Experimentally, unstrained CdO (Fm-3m) has an optical gap of 2.1 eV (mostly optical data, may exceed electronic gap). DD-r²SCANH gives CdO (cadmium(II) oxide) (No. 87) (+1.2% strain applied along the [100] axis) a calculated band gap of 2.15 eV.
DFT-HSE06 gives Pt1 Se1 Te1 (No. 156) a volume of 23.4 Å³/atom.
DFT-r2SCAN gives Co1 Pb1 Sn1 (No. 46) a density of 11.01 g/cm³, a mean distance to the nearest neighbour of 2.741 Å, a lattice constant a of 5.562 Å, a lattice constant b of 6.468 Å, a lattice constant c of 6.453 Å and a mean distance from Sn to its 15 nearest neighbours of 3.211 Å.
DFT-r2SCAN gives Mg3 Pb4 S7 (No. 166) a lattice constant a of 3.961 Å, a lattice constant c of 70.07 Å, a density of 5.892 g/cm³, a mean distance to the nearest neighbour of 2.809 Å, a shortest distance from Mg to its first shell of neighbours of 2.673 Å and a longest distance from Mg to its first shell of neighbours of 2.709 Å.
MACE-MPA-0 (machine-learned potential) gives Al2 Ge1 P2 Si1 (No. 8) an energy of mixing from AlSiP and AlGeP in the R3m structure of 9.049 meV/atom.
r²SCAN+rVV10 predicts that B2 Co1 Mo2 (No. 71) has a volume of 10.1 Å³/atom.
OFR2 gives C1 O1 Ti2 (No. 160) an energy of formation of -1.88 eV/atom.
DFT-r2SCAN predicts that Au1 Cl1 Cs3 I2 Rb1 (No. 6) has a mean electronic relative permittivity of 2.787 and a long-wavelength refractive index (mean over directions) of 1.669.
As measured, RhSn (P213) has a volume of 16.92 Å³/atom (diffraction). DFT-r2SCAN gives RhSn (P213) a volume of 17.1 Å³/atom.
DFT-HSE06 predicts that Hg2 Pb1 S3 (No. 9) (remark: doubtful: it relaxed to a cell whose proportions differ from the given one's by over 8%) has a calculated smallest direct gap of 2.162 eV and a hole mass (harmonic mean over directions) of 1.158 m_e.
DFT-r2SCAN gives Fe1 Nb2 Pt1 Sn2 (No. 122) ((100) biaxial strain, ε = +3%) (remark: without LO-TO splitting) a top optical phonon of 255 cm-1.
DFT-r2SCAN gives S2 Se2 Sn5 Te1 (No. 160) ((101̄0) biaxial strain, ε = -1.2%) (remark: doubtful: differences from other cells or methods may come from unequal k-meshes, smearings or other settings; without LO-TO splitting) a top optical phonon of 210 cm-1.